First-principles data

- orthorhombic Ra2La2O5 (radium lanthanum oxide) (space group Cmce, No. 64): HSE net magnetic moment μ 0.00 μB per atom
- orthorhombic TmGaS3 (thulium gallium sulfide) (space group Ama2, No. 40): HSE06+D3 (remark: 4f moments left out) net magnetic moment μ 0.00 μB per atom
- rhombohedral TiTa4S10 (titanium tantalum sulfide) (space group R3m, No. 160): r2SCAN+rVV10 (remark: the magnetic order is undecided) net magnetic moment μ 0.18 μB per atom
- monoclinic HfTi2O6 (hafnium titanium oxide) (space group C2/m, No. 12): r2SCAN+U net magnetic moment μ 0.00 μB per atom
- La2YO3 (space group P-3m1): r2SCAN+rVV10 net magnetic moment μ 0.00 μB per atom
- trigonal NiAsO3 (space group P-31m, No. 162): r2SCAN+U net magnetic moment μ 0.00 μB per atom
- trigonal Cr6CN2 (space group P-31m, No. 162): r²SCAN net magnetic moment μ 0.00 μB per atom
- monoclinic palladium diselenide (space group C2/c, No. 15): r2SCANh net magnetic moment μ 0.00 μB per atom
- cubic garnet Nd3Li3Te2O12: GGA-PBEsol (remark: 4f moments left out) net magnetic moment μ 0.00 μB per atom
- BaRhSn4 (space group Cmcm): r²SCAN net magnetic moment μ 0.00 μB per atom
- CaF2-type cobalt disilicide: r2SCAN+rVV10 net magnetic moment μ 0.00 μB per atom
- monoclinic intermetallic La6Ir3Pt (space group P21/m, No. 11): r²SCAN net magnetic moment μ 0.00 μB per atom
- monoclinic Ca2Pd9As3 (calcium palladium arsenide) (space group C2/c, No. 15): r²SCAN net magnetic moment μ 0.00 μB per atom
- double perovskite ReFeMn2O6: r²SCAN net magnetic moment μ 0.30 μB per atom [expt.: saturation moment per atom = 0.5 μB (magnetisation)]
- monoclinic Zn16AsSe15 (space group Cm, No. 8): r2SCANh net magnetic moment μ 0.00 μB per atom
- orthorhombic intermetallic Ta4NbRe3 (space group Pmmm, No. 47): revTPSS net magnetic moment μ 0.00 μB per atom
- VSi2O6 (space group C2/c): r2SCAN+U (remark: the magnetic order is undecided) net magnetic moment μ 0.11 μB per atom
- monoclinic Co2PtNb4Se12 (cobalt platinum niobium selenide) (space group C2/m, No. 12): r2SCAN+rVV10 net magnetic moment μ 0.00 μB per atom
- Sb2POF13 (space group P21/c): r2SCAN+rVV10 net magnetic moment μ 0.00 μB per atom
- triclinic Fe7InP8O32 (space group P1, No. 1): r2SCAN+U (remark: the magnetic order is undecided) net magnetic moment μ 0.10 μB per atom
- monoclinic Cu16Cd7CoO32 (copper cadmium cobalt oxide) (space group C2, No. 5): r2SCAN+U (remark: the magnetic order is undecided) net magnetic moment μ 0.05 μB per atom
- monoclinic AsN9 (space group P21/c, No. 14): r²SCAN net magnetic moment μ 0.00 μB per atom
- tetragonal Gd2SbO2 (space group I4/mmm, No. 139): r²SCAN net magnetic moment μ 0.00 μB per atom
- tetragonal Ca3Ga2Sn3O12 (calcium gallium tin oxide) (space group I41/acd, No. 142): r²SCAN net magnetic moment μ 0.00 μB per atom
- tetragonal intermetallic PrIr2Zn4 (space group P42/mnm, No. 136): r²SCAN (remark: 4f moments left out) net magnetic moment μ 0.00 μB per atom
- Nb8Rh (space group I4/mmm): r²SCAN net magnetic moment μ 0.00 μB per atom
- orthorhombic Ti4N3 (titanium nitride) (space group Cmmm, No. 65): r²SCAN net magnetic moment μ 0.00 μB per atom
- rhombohedral intermetallic Fe9CoAl4 (space group R-3m, No. 166): r²SCAN net magnetic moment μ 1.64 μB per atom
- tetragonal Ag3InGa2Te6 (silver indium gallium telluride) (space group I-4, No. 82): HSE06+D3 net magnetic moment μ 0.00 μB per atom
- cubic ytterbia: r²SCAN (remark: the magnetic order is undecided) net magnetic moment μ 0.20 μB per atom
- cubic Mg15PbC8 (magnesium lead carbide) (space group F-43m, No. 216): r2SCANh net magnetic moment μ 0.00 μB per atom
- rhombohedral TlCaF3 (thallium calcium fluoride) (space group R3m, No. 160): r²SCAN net magnetic moment μ 0.00 μB per atom